{"formula": "TaMoS2Se2", "sg": "P3m1", "case": "+1.5% biaxial strain in the (0001) plane", "xc": "rev-vdW-DF2", "theoretical band gap [eV]": 0.00}
{"formula": "rock-salt lutetium monoselenide", "sg": "Fm-3m", "xc": "DFT (PBEsol)", "total DOS at the Fermi energy [states/eV per atom]": 0.478, "Fermi-surface average of vF [10⁵ m/s]": 8.679}
{"formula": "V2TaNbO8", "sg": "Immm", "case": "+1.6% uniaxial strain along [001], other dimensions held", "xc": "DFT (PBE)", "average nearest-neighbor distance ⟨dNN⟩ [Å]": 2.002, "minimum first-shell distance around V [Å]": 1.988, "longest V–X distance (X = first-shell neighbor) [Å]": 2.080}
{"formula": "WMoN2", "sg": "Pmm2", "case": "-2.4% uniaxial strain along [001]", "xc": "MACE-MPA-0 (machine-learned potential)", "mean atomic volume [Å³/atom]": 9.8}
{"formula": "LaYLuScO6", "sg": "R3", "xc": "PW91", "hole effective mass mh* harmonically averaged over directions [mₑ]": 1.358}
{"formula": "In2NBr", "sg": "R3m", "case": "at 4 GPa", "xc": "DFT (PBEsol)", "a-axis lattice constant [Å]": 3.501, "c [Å]": 23.84, "D_calc [g cm⁻³]": 6.371, "average nearest-neighbor distance ⟨dNN⟩ [Å]": 2.474, "minimum first-shell distance around Br [Å]": 2.716, "longest Br–X distance (X = first-shell neighbor) [Å]": 2.977}
{"formula": "2H-WSe2", "sg": "P63/mmc", "xc": "PBE0", "theoretical Eg (direct) [eV]": 2.844, "measured": "smallest direct gap 1.73 eV (2H)"}
{"formula": "Cu3Au-type HfRh3", "case": "-1.2% biaxial strain in the (001) plane", "xc": "r2SCAN+SOC", "mean atomic volume [Å³/atom]": 14.8, "measured": "unstrained HfRh3 (Pm-3m): volume 14.96 Å³/atom (diffraction)"}
{"formula": "KLiO8I2", "sg": "R-3m", "case": "at 2.5 GPa", "xc": "DFT (PBE)", "mean atomic volume [Å³/atom]": 15.6}
{"formula": "Hg2ZnS2Se", "sg": "Cm", "xc": "DFT-LDA", "mean atomic volume [Å³/atom]": 23.6}
{"formula": "Ba2ScNbO6", "sg": "P4/mmm", "xc": "r2SCAN meta-GGA", "E_form [eV/atom]": -3.41}
{"formula": "NaAsNF", "sg": "R3m", "xc": "r2SCAN meta-GGA", "mean atomic volume [Å³/atom]": 12.9}